Simulation summary

rhombohedral ordered Cd0.6Zn0.4S0.6Se0.4 [R3m] / HSE06 / computed E_g: 2.16 eV
monoclinic Y2ZnCu2Se5 [Cm] / PBEsol / E_form: -0.92 eV/atom
scheelite-type VLuO4, under 5 GPa pressure / SevenNet-l3i5 (machine-learned potential) / cell volume per atom: 11.2 Å³/atom [expt.: VLuO4 (I41/amd) at ambient pressure: volume = 12.80 Å³/atom (298 K, diffraction)]
Na2PdO2 [Cmc21] / r²SCAN / E_form: -1.23 eV/atom
trigonal HfCs2F6 [P-3m1] / r²SCAN+SOC / cell volume per atom: 19.5 Å³/atom [expt.: volume = 19.65 Å³/atom (diffraction)]
hexagonal NbTiSiC [P-6m2] / LDA (VWN) / density of states within about 0.2 eV of the Fermi energy: 0.546 states/eV per atom
L12 Rh3Ta, uniaxially strained by +2.4% along [001] / HSE06 / computed E_g: 0.00 eV
monoclinic InLuF4 [C2/c] / r²SCAN (remark: without LO-TO splitting) / top zone-centre optical mode: 550 1/cm
trigonal ordered In0.25Ga0.75P0.25Sb0.75 [P3m1], uniaxially strained by +1% along [0001] / GAM / lowest Γ-point phonon frequency excluding acoustic modes (imaginary reported as negative): 34.45 1/cm
orthorhombic AlNb [Cmmm] / LDA / E_form: -0.30 eV/atom
rhombohedral LuLi2O6I [R-3], under 8 GPa pressure / HSE06 / computed lowest direct bandgap: 5.551 eV
rhombohedral Zn2IrSr [R3m] / r²SCAN+SOC / cell volume per atom: 22.1 Å³/atom
anhydrite (CaSO4) [Cmcm], uniaxially strained by -0.8% along [100] / PET-OMat-S (machine-learned potential) / strain energy E_s: 0.281 meV atom⁻¹ / uniaxial stress (+ tensile, − compressive): -0.852 GPa
LaAlSe2 [Pmn21] / r²SCAN / hole conductivity effective mass (directional harmonic mean): 0.453 mₑ
TiPtAl [P63/mmc], +1.2% uniaxial strain along [11-20] / r²SCAN / lowest Γ-point phonon frequency excluding acoustic modes (imaginary reported as negative): 87.48 1/cm
Mg6Tl2N [Fm-3m] / HSE06 / lowest Γ-point phonon frequency excluding acoustic modes (imaginary reported as negative): 64.25 1/cm
Sr2LuWO6 [C2/m], +2.25% shear strain between [100] and [010] / AM05 / density of states within about 0.2 eV of the Fermi energy: 0.333 states/eV per atom
monoclinic BiPb2Ba4AsSb2 [Pm], constrained to the Ba4Hg2BiAsSb2 lattice / r²SCAN (remark: without LO-TO splitting) / top zone-centre optical mode: 162 1/cm
hexagonal SrSi4O9 [P-6c2] / r²SCAN / computed E_g: 5.13 eV
monoclinic SnPbS2 [C2/m] / HSEsol / cell volume per atom: 24.7 Å³/atom
tetragonal MnNb2 [I4/mcm] / r²SCAN / lowest Γ-point phonon frequency excluding acoustic modes (imaginary reported as negative): 76.26 1/cm
tetragonal VZr2Si2 [P4/mbm] / r²SCAN+SOC / density of states within about 0.2 eV of the Fermi energy: 0.517 states/eV per atom
monoclinic GaBr2I [C2/m] / rVV10 / lowest Γ-point phonon frequency excluding acoustic modes (imaginary reported as negative): 22.45 1/cm
orthorhombic NbTiCN [Pmma] / r²SCAN+rVV10 (remark: doubtful: it includes the strain energy of another functional's geometry) / E_form: -1.23 eV/atom